First-principles data

Calculations on NdAlGe in I4_1md with AM05 yield a longitudinal speed of sound of 5.12 km/s, a transverse speed of sound of 3.08 km/s and a Debye temperature of 363 K.
Calculations on PrLuSe3 in Cmcm with HSE (remark: 4f levels left out) yield a theoretical band gap of 1.14 eV. Measurements on it find a band gap of 1.56 eV (powder, diffuse reflectance).
With RPBE, we obtain for layered perovskite Nd2Ti2O7 a lattice constant a of 7.719 Å, a lattice constant b of 5.590 Å, a lattice constant c of 13.556 Å and a cell angle β of 98.31 degrees. In the lab, it shows a = 7.675, b = 5.466, c = 13.005 Å (monoclinic layered perovskite, ceramic, X-ray diffraction, on the paper's own axes).
Calculations on Y2C electride in R-3m with HSE06+D3 yield a volume of 22.0 Å³/atom. Experimentally, it has a volume of 22.71 Å³/atom (diffraction).
Calculations on MgS in F-43m with SCAN yield a formation energy of -1.66 eV/atom. Experimentally, MgS (Fm-3m) has a formation enthalpy of -347 kJ/mol (298 K).
With BEEF-vdW, we obtain for β-Ti3Au in Pm-3n a lattice constant a of 5.119 Å. When it is measured, a = 5.097 Å (A15).
With SCAN, we obtain for KOs2O6 in Fd-3m a lattice constant a of 10.054 Å. In experiments on it, a = 10.099 Å (β-pyrochlore).
Calculations on sylvanite AgAuTe4 with HSEsol yield a theoretical band gap of 0.00 eV. When it is measured, the band gap is 0 eV (metallic, no gap).
Calculations on FeB-type LaSi in Pnma with optB86b-vdW yield a magnetic moment of 0.00 μB/atom.
With PBE0, we obtain for Ru2VSi in Fm-3m a volume of 12.8 Å³/atom.
Calculations on O3-LiVO2 with BEEF-vdW yield a formation energy of -2.27 eV/atom.
With RPBE, we obtain for ErPO4 in I4_1/amd (remark: without LO-TO splitting) a highest zone-center phonon of 996 cm-1. When ErPO4 (I41/amd) is measured, the highest zone-centre phonon is 1058 cm⁻¹ (295 K, micro-Raman).
With r2SCAN with independent particles and HSE06's gap, where absorption reaches 1 per μm, we obtain for LiF (geometry: r2SCAN) a theoretical optical gap of 11.67 eV. Experimentally, it has a band gap of 14.2 eV.
Calculations on Cs2KMnF6 in Fm-3m with SCAN yield an elastic constant C33 of 76.8 GPa, an elastic constant C44 of 15.8 GPa and an elastic constant C66 of 15.8 GPa.
Calculations on Cs2AgBiBr6 double perovskite with optB88-vdW yield an elastic constant C33 of 44.8 GPa, an elastic constant C44 of 7.5 GPa and an elastic constant C66 of 7.5 GPa. Experiment gives it a C44 of 8.56 GPa (single crystal, inelastic X-ray scattering).
With PBE0, we obtain for TmPO4 in I41/amd a formation energy of -3.22 eV/atom. In the lab, it shows a formation enthalpy of -1965 kJ/mol (powder, 298.15 K, oxide-melt solution calorimetry).
With BLYP, we obtain for Li3Al2 in R-3m a lattice constant a of 4.493 Å and a lattice constant c of 14.235 Å. Measurements on Li3Al2 (R-3m) find a = 4.508, c = 14.259 Å.
With revPBE, we obtain for zincblende AlN a TO phonon at Γ of 626 cm⁻¹. Experiment gives AlN (F-43m) a zone-centre TO phonon of 655 cm⁻¹ (zincblende).
Calculations on BaCoF4 in Cmc2_1 with HSE yield a volume of 15.3 Å³/atom. As measured, BaCoF4 (Cmc21) has a volume of 15.02 Å³/atom (diffraction).
Calculations on Li3NiCoMnO6 in C2 with rev-vdW-DF2 yield a lattice constant a of 4.968 Å, a lattice constant b of 8.601 Å, a lattice constant c of 4.997 Å and a cell angle β of 109.47 degrees.
Calculations on YbPO4 in I41/amd with HSEsol yield a spin moment of Yb of 0.99 μB.
Calculations on K2Mg(CO3)2 in R-3m with revPBE yield a bulk modulus of 35 GPa. Experiment gives it a bulk modulus of 57 GPa (single crystal, synchrotron single-crystal XRD in a diamond-anvil cell).
With HSE06+D3, we obtain for V2AlC MAX phase (remark: the same as without the splitting, since it is a metal in HSE06+D3) a highest phonon at Γ with LO-TO splitting of 753 cm⁻¹.
Calculations on hcp Cd with SCAN yield a bulk modulus of 53 GPa. In experiments on it, the bulk modulus is 47 GPa.
Calculations on C15 Laves phase CeIr2 with revPBE+D3 yield a magnetic moment of 0.00 μB/atom.
Calculations on Rb2In2(Te4O10)(TeO3)2 in P-1 (geometry: r2SCAN) with HSE yield a theoretical least direct gap of 4.39 eV.
With LAK, we obtain for malayaite (CaSnSiO5) a lattice constant a of 6.732 Å, a lattice constant b of 8.949 Å, a lattice constant c of 7.212 Å and a cell angle β of 113.54 degrees. Measurements on it find a = 6.668 Å (X-ray diffraction, on the paper's own axes).
With GGA-PBE, we obtain for PbHfO3 in Pbam an elastic constant C33 of 235 GPa, an elastic constant C44 of 70.3 GPa and an elastic constant C66 of 76.2 GPa.
With optB88-vdW, we obtain for rock-salt CsF in Fm-3m a volume of 26.9 Å³/atom. As measured, CsF (Fm-3m) has a volume of 27.11 Å³/atom (diffraction).
Calculations on cubanite (CuFe2S3) in Pnma with optB88-vdW yield a lattice constant a of 6.231 Å, a lattice constant b of 10.942 Å and a lattice constant c of 6.337 Å. As measured, it has a = 6.234, b = 11.12, c = 6.468 Å (diffraction, on the paper's own axes).
With vdW-DF3-opt2, we obtain for CsSnI3 in Pnma (remark: it relaxed far from the starting structure) a lattice constant a of 8.929 Å, a lattice constant b of 12.336 Å and a lattice constant c of 8.195 Å. As measured, it has a = 10.35, b = 4.763, c = 17.684 Å (300 K, X-ray diffraction, on the paper's own axes).
With revTPSS, we obtain for BaZnOS in Cmcm a formation energy of -1.84 eV/atom.